Computed values

HSE06 predicts that As1 Na1 S2 (P2_1/c) has a computed direct band gap of 2.14 eV and a computed energy gap including spin-orbit interaction of 2.06 eV. Measurements on it find a band gap of 2.23 eV.

HSE06 gives Al2 C1 Te1 (I-42d) a computed direct band gap of 1.38 eV.

r2SCAN+U+rVV10 gives Cl2 Mn4 O7 Si1 Te1 (P2_1/m) a computed direct band gap of 2.80 eV.

HSE06 predicts that β-Be(OH)2 has a computed direct band gap of 7.54 eV.

HSE06 predicts that ordered Sr0.2Ca0.8O (R-3m) has a computed direct band gap of 5.41 eV.

HSE06 predicts that ordered KCd0.5Zn0.5F3 (P4/mmm) has a computed direct band gap of 5.53 eV and a computed energy gap including spin-orbit interaction of 5.51 eV.

HSEsol predicts that O4 Pb1 Zr1 (P2/c) has a computed direct band gap of 3.76 eV, a ρ_calc of 7.90 g/cm3 and an energy above the convex hull of competing phases of 41 meV atom⁻¹.

HSE06 gives B3 Ba4 K1 N6 (Im-3m) a computed direct band gap of 3.67 eV.

HSE06 gives As1 Sc1 Te1 (Pnma) a computed direct band gap of 0.67 eV and a computed energy gap including spin-orbit interaction of 0.48 eV.

HSE06 gives Cd2 Mn1 Te3 (I-4m2) a computed direct band gap of 2.09 eV and a computed energy gap including spin-orbit interaction of 1.88 eV.

HSE06 gives C9H11O2N3S (Cc) a computed direct band gap of 3.36 eV.

r²SCAN gives K1 O4 Sc1 Si1 (P31c) a computed direct band gap of 4.83 eV.

HSE06 predicts that Sr5Cr3F19 (P1) has a computed direct band gap of 4.65 eV.

HSE06 predicts that ordered K0.125Na0.875AlSiO4 (P1) has a computed direct band gap of 6.31 eV.

HSE06 predicts that ordered Mg0.25Zn0.75O (Cm) has a computed direct band gap of 3.08 eV. Experimentally, Mg0.25Zn0.75O (alloy, P63mc) has a band gap of 3.83 eV (film, optical absorption).

HSE06 gives Mo4 O15 Pr2 (P-1) (remark: 4f levels left out) a computed direct band gap of 4.44 eV.

HSE06 predicts that Be1 O2 Zn1 (Pna2_1) has a computed direct band gap of 4.79 eV.

HSE06 predicts that ordered AgGa0.5Al0.5O2 (P-3m1) has a computed direct band gap of 3.79 eV.

HSE06 gives Ca1 F8 Li1 Pa1 (Pmmm) a computed direct band gap of 6.47 eV.

r²SCAN predicts that cubic SrTiO3 has a computed direct band gap of 2.61 eV. Experimentally, it has a smallest direct gap of 3.77 eV (cubic perovskite, single crystal, 300 K, spectroscopic ellipsometry).

HSE06 gives AgAsO2 (P21) a computed direct band gap of 3.83 eV.

HSE06 gives Gd3InO6 (R-3) a computed direct band gap of 5.20 eV.

HSE06 gives BiSeI (Pnma) a computed direct band gap of 2.20 eV. When BiSeI (Pnma) is measured, the smallest direct gap is 1.39 eV (film, room-temperature photoluminescence peak).

HSE06 predicts that Au3 Bi4 Pr3 (I-43d) (remark: 4f levels left out) has a computed direct band gap of 0.76 eV.